DFT results

[CHGNet 0.3.0+D3(BJ) (machine-learned potential)] orthorhombic AgMgP in Pnma, +3% (001) biaxial strain, out-of-plane dimension fixed: lowest optical phonon at the zone centre (negative if imaginary) = 11.98 cm⁻¹
[DFT (PBEsol)] Nb2S6Ta, 2D slab, at the lattice parameters of TaNb2Se6: density of states within about 0.2 eV of the Fermi level = 0.565 states/eV per atom
[DFT (PBE)] monoclinic WO3 in P21/c, -0.8% uniaxial strain along [001] (remark: doubtful: the cells may differ in a second way, such as a distortion that only some of them made, so their differences needn't come from the stated change): mean transverse strain = 0.054 %
[DFT-LDA] tetragonal Ba2BiPSr in P4/mmm: bulk modulus = 38 GPa
[EAM (force field)] TiW6 in Fmmm, +1.2% biaxial strain in the (001) plane: energy relative to the unstrained cell = 7.089 meV/atom, mean in-plane stress, positive in tension = 5.740 GPa
[DFT-LDA] rhombohedral CGe7 in R3: density = 6.075 g/cm³, mean distance to the nearest neighbour = 2.166 Å, lattice constant a = 9.125 Å, lattice constant c = 5.918 Å, mean distance from the C site to its 4 nearest neighbours = 2.038 Å
[PW91] orthorhombic ordered Sc0.5Al0.5N in Pna2_1, pressure: 9 GPa (remark: doubtful: it includes the strain energy of another functional's geometry): enthalpy relative to the P4/mmm structure = 26.16 meV/atom
[PET-MAD-S 1.6 (machine-learned potential)] GaAlNAs in R3m: formation energy = -0.2 eV per atom
[AM05] AuAg3In3Ga in Amm2, -3% biaxial strain in the (010) plane, other dimensions held: density of states within about 0.2 eV of the Fermi level = 0.295 states/eV per atom, energy relative to the unstrained cell = 22.22 meV/atom, mean in-plane stress, positive in tension = -6.357 GPa
[DFT (PBEsol)] Ba4Cu2P3Cl3 in C2/m: volume = 29 Å³ per atom
[DFT (PBE)] monoclinic GeHfSi3Ti3 in Pm, (010)-plane biaxial strain: +2.4%: density of states within about 0.2 eV of the Fermi level = 0.348 states/eV per atom, energy relative to the unstrained cell = 13.35 meV/atom, mean in-plane stress, positive in tension = 5.472 GPa
[r2SCAN meta-GGA] trigonal ordered W0.5Mo0.5N in P3m1, +3% (0001) biaxial strain, out-of-plane dimension fixed (remark: doubtful): energy relative to the unstrained cell = 46.09 meV/atom
[DFT-LDA] MoSeTe in P3m1: volume = 22 Å³ per atom
[SevenNet-0 (machine-learned potential)] Ca3In2Sb4 in Pnnm: volume = 31 Å³ per atom
[r2SCAN meta-GGA] NaCl-type caesium chloride (remark: without LO-TO splitting): highest zone-center phonon frequency = 101 cm⁻¹ [measured: CsCl (Pm-3m): highest zone-centre phonon = 101 cm⁻¹ (film, far-infrared transmission)]
[DFT (PBEsol)] Heusler Co2MnSb in Fm-3m: bulk modulus = 179 GPa